First-principles data

HISS gives K3Sc3Se2STe3 (Cm) (-0.8% uniaxial strain along [100]) a computed electronic band gap of 1.91 eV. r2SCAN meta-GGA gives BiAlO3 (Cm) a V/N of 11.9 A^3/atom. DFT-LDA gives ZnSiN2 (R3m) a computed electronic band gap of 0.87 eV. DFT (PBEsol) gives MoNiCu (I4mm) a ΔEf of 0.06 eV per atom. r2SCAN meta-GGA gives BaHfPb2O6 (P4mm) a V/N of 15.0 A^3/atom. DFT (PBEsol) predicts that Sc4InGaN2 (P-6m2) has an average DOS within approximately ±0.2 eV of the Fermi level of 0.524 states/eV per atom, an isotropic shear modulus μ (Hill approximation) of 76.50 GPa, a Young's modulus (Voigt–Reuss–Hill average) of 187.1 GPa, a C11 of 223.4 GPa, a C12 of 64.51 GPa and a C13 of 54.36 GPa. HSE12s gives Zn2Si (Fm-3m) (+2% biaxial strain in the (001) plane) (remark: without LO-TO splitting) a highest optical phonon frequency at Γ of 220 cm^-1. SevenNet-l3i5 (machine-learned potential) predicts that CaMg3Rh4N4 (I4/mmm) has a bulk modulus K of 128 GPa. PET-OMat-S+D3(BJ) (machine-learned potential) gives BaAg2SnS2Se2 (C2) (+1% biaxial strain in the (001) plane) a lowest Γ-point phonon frequency excluding acoustic modes (imaginary reported as negative) of 40.32 cm^-1. WC gives Li4TeSeS4 (C2/m) a CBM effective mass of 0.35 m_0. PBEsol+DMFT predicts that RuCu3 (Pm-3m) has a computed electronic band gap of 0.00 eV. HISS gives PtZn2Cu (Cmmm) a V/N of 13.7 A^3/atom. DFT (PBEsol) gives AlInO2 (I4mm) (-1% uniaxial strain along [110]) a lowest Γ-point phonon frequency excluding acoustic modes (imaginary reported as negative) of 197.7 cm^-1, an ε∞ (isotropic average) of 4.896 and an orientationally averaged refractive index in the long-wavelength limit of 2.213. rMS-RPBEl predicts that Sr2AuP (R3m) has a hole effective mass mh* harmonically averaged over directions of 1.621 m_0 and an energy relative to the Fm-3m phase of 10.13 meV per atom. PET-MAD-S 1.6 (machine-learned potential) predicts that Fr2BaSrF6 (Fm-3m) (+1% biaxial strain in the (111) plane) has a V/N of 24.4 A^3/atom. DFT (PBEsol) gives LiAg4F5 (I4/m) a computed electronic band gap of 0.26 eV. DD-RSH-CAM predicts that ScIn2AlN4 (Cmmm) (-2% uniaxial strain along [001]) has a computed electronic band gap of 2.20 eV. r2SCAN meta-GGA predicts that Mg2ZnO3 (P4/nmm) (-1.5% uniaxial strain along [100]) has a lattice parameter c of 12.75 Å, a density of 4.794 g/cm3, a mean nearest-neighbour distance of 2.096 Å, a minimum distance from Mg to its nearest neighbors of 2.093 Å, a longest Mg bond length in the first coordination shell of 2.118 Å and a ⟨ε⊥⟩ of 0.339 %. r2SCAN meta-GGA gives magnesium metasilicate (MgSiO3) (R32) a lowest Γ-point phonon frequency excluding acoustic modes (imaginary reported as negative) of 235.7 cm^-1, an isotropic average of the lattice thermal conductivity tensor at room temperature of 18.93 W/m-K, a lattice thermal conductivity κ⊥ (normal to c) at room temperature of 17.03 W/m-K, a c-axis κ_lat at room temperature of 22.74 W/m-K and a mean phonon thermal conductivity κph at room temperature, excluding phonon-isotope scattering of 19.17 W/m-K. In the lab, MgSiO3 (enstatite, Pbca) shows a thermal conductivity of 4.34 W/(m K) (293 K) and a thermal conductivity of 4.47 W/(m K) (293 K). PET-MAD-S 1.6 (machine-learned potential) gives HfTiGe2 (R-3m) an isotropic shear modulus μ (Hill approximation) of 58.81 GPa, a Young's modulus (Voigt–Reuss–Hill average) of 151.0 GPa, a C11 of 194.4 GPa, a C12 of 57.00 GPa, a C13 of 97.79 GPa and a C33 of 153.2 GPa. HSEsol gives CaInVF6 (P312) (-0.75% uniaxial strain along [0001]) a computed electronic band gap of 3.19 eV. PET-MAD-S 1.6 (machine-learned potential) gives Sr2ScLaIr (P4/mmm) a V/N of 37.6 A^3/atom. HSE06 hybrid DFT predicts that V4In2CO (P-3m1) has a V/N of 13.4 A^3/atom. evGW0@r2SCAN gives ScCuSe2 (P-42_1m) (on the lattice of ScCuS2) a computed electronic band gap of 1.70 eV. r2SCAN meta-GGA predicts that cotunnite-type CaH2 (Pnma) has a V/N of 11.8 A^3/atom. Experimentally, it has a volume of 11.98 Å³/atom (diffraction). r2SCAN meta-GGA gives MoWGe4 (Cmmm) (at 9 GPa) a lattice parameter along the a axis of 4.626 Å, a cell parameter along the b axis of 8.071 Å, a lattice parameter c of 4.627 Å, a density of 10.96 g/cm3, a mean nearest-neighbour distance of 2.639 Å and a minimum distance from Mo to its nearest neighbors of 2.660 Å. PET-OMAD-S (machine-learned potential) predicts that InB4Sb5 (Imm2) has a lowest Γ-point phonon frequency excluding acoustic modes (imaginary reported as negative) of 53.26 cm^-1. MACE-MPA-0 (machine-learned potential) predicts that HfIr2Cu (P4/mmm) has a lowest Γ-point phonon frequency excluding acoustic modes (imaginary reported as negative) of 110.1 cm^-1. WC gives Zr3Cd3Cu2 (P-62m) an average DOS within approximately ±0.2 eV of the Fermi level of 0.867 states/eV per atom. r2SCAN meta-GGA gives Ba2LaTaO6 (R-3) (-3% biaxial strain in the (0001) plane) a ΔE vs. the undeformed cell of 19.30 meV per atom and a mean in-plane stress σ∥ (positive = tensile) of -5.976 GPa. r2SCAN+rVV10 gives Cs2LiInF6 (P-3m1) (+1.5% shear strain between [11-20] and [0001]) a ΔE vs. the undeformed cell of 0.099 meV per atom and a shear stress of 0.119 GPa. PET-MAD-S 1.6 (machine-learned potential) predicts that ScIn5N6 (P3m1) has a ΔEf of -0.42 eV per atom.